{"formula": "BiCuSr", "sg": "P63/mmc", "case": "(10-12) face", "xc": "r2SCAN", "specific surface energy [J m-2]": 0.7}
{"formula": "CaMnF5", "sg": "C2/c", "xc": "r2SCAN+U", "average volume per atom [Å^3/atom]": 14, "experimental value": "CaMnF5 (P2/c): volume 14.28 Å³/atom (293 K, diffraction)"}
{"formula": "ScY5N6", "sg": "C2/m", "xc": "the RPA on formation and cohesion (on r2SCAN's orbitals)", "RPA-calculated E_form [eV atom⁻¹]": -1.92, "cohesive energy in the random-phase approximation [eV atom⁻¹]": 6.42}
{"formula": "Ru3Ta", "sg": "P-6m2", "xc": "r2SCAN", "calculated bandgap [eV]": 0.0}
{"formula": "Ni4Bi3LaO12", "sg": "P1", "xc": "r2SCAN+U", "K0 [GPa]": 136}
{"formula": "MgLi4Ge", "sg": "P6/mmm", "case": "(10-10) face", "xc": "r2SCAN", "electron work function [eV]": 2.8}
{"formula": "ferroelectric lithium tantalate", "xc": "an optimally tuned hybrid (PBE-based)", "tuned SR EXX fraction [%]": 25.6, "⟨r²⟩ − ⟨r⟩² of the Wannier function used for tuning [Å²]": 1.07}
{"formula": "colquiriite-type VCaLiF6", "sg": "P-31c", "xc": "HSE06", "calculated minimum direct band gap [eV]": 3.76, "mass per unit volume [g cm⁻³]": 3.11, "signed distance to the hull of all other phases (positive above) [meV/atom]": -6}
{"formula": "OsGe", "sg": "P213", "xc": "r2SCAN", "average volume per atom [Å^3/atom]": 15}
{"formula": "rock-salt yttrium monosulfide", "sg": "Fm-3m", "xc": "r2SCAN", "average volume per atom [Å^3/atom]": 21, "experimental value": "volume 20.65 Å³/atom (diffraction)"}
{"formula": "Fe15O16", "sg": "P1", "xc": "r2SCAN+U", "formation energy from the elements [eV atom⁻¹]": -1.4}
{"formula": "Al2MnSi", "sg": "P63/mmc", "xc": "r2SCAN", "G [GPa]": 85, "Young's modulus [GPa]": 210}
{"formula": "Ti3Ir3Al2", "sg": "R3m", "xc": "r2SCAN", "calculated minimum direct band gap [eV]": 0.54, "calculated electronic band gap Eg with SOC included [eV]": 0.00}
{"formula": "Pb6Co4Mn", "sg": "Cm", "case": "double counting: fixed, kelvin: 600", "xc": "r2SCAN+DMFT at 600 K with a fixed double counting, paramagnetic", "DMFT spectral gap in the paramagnetic state [eV]": 0.0, "largest long-time local moment (z component, paramagnetic DMFT) [μB]": 4.02, "largest DMFT instantaneous on-site magnetic moment (z component) [μB]": 4.09}
{"formula": "ordered Cd0.8Zn0.2Te", "sg": "I-4", "case": "(210) face", "xc": "r2SCAN+rVV10", "ionization energy [eV]": 5.5}
{"formula": "Pd7Fe5", "sg": "P4/mmm", "xc": "r2SCAN", "mass per unit volume [g cm⁻³]": 10.17, "signed distance to the hull of all other phases (positive above) [meV/atom]": 10, "cohesive energy (E_coh) [eV atom⁻¹]": 4.47, "density of states at the Fermi level [per eV per atom]": 0.62}
{"formula": "LiAsTeO6", "sg": "R3", "xc": "r2SCAN", "mass per unit volume [g cm⁻³]": 5.68, "signed distance to the hull of all other phases (positive above) [meV/atom]": 109, "cohesive energy (E_coh) [eV atom⁻¹]": 3.91}
{"formula": "TaTi5N6", "sg": "P63/mmc", "xc": "r2SCAN", "G [GPa]": 201, "Young's modulus [GPa]": 494}
{"formula": "IrMn5", "sg": "Cmmm", "case": "(100) face", "xc": "r2SCAN", "specific surface energy [J m-2]": 2.0}
{"formula": "AuSiP", "sg": "R3m", "xc": "G0W0@HSE06", "lowest direct HSE06+G0W0 bandgap [eV]": 1.90, "minimum direct gap minus fundamental gap (G0W0 on HSE06) [eV]": 0.34}
{"formula": "SrBa2TeO6", "sg": "R-3", "xc": "r2SCAN", "formation energy from the elements [eV atom⁻¹]": -2.6}
{"formula": "RuMoV2", "sg": "Fm-3m", "xc": "r2SCAN", "mass per unit volume [g cm⁻³]": 9.02, "signed distance to the hull of all other phases (positive above) [meV/atom]": -25, "cohesive energy (E_coh) [eV atom⁻¹]": 5.63, "density of states at the Fermi level [per eV per atom]": 0.34}
{"formula": "CaCu5", "sg": "P6/mmm", "case": "compare: elements", "xc": "LDA", "V_LDA [Å^3/atom]": 13.87, "energy of formation ΔEf (DFT-LDA) [eV atom⁻¹]": -0.120}
{"formula": "AuSrP", "sg": "P63/mmc", "xc": "r2SCAN", "average volume per atom [Å^3/atom]": 23}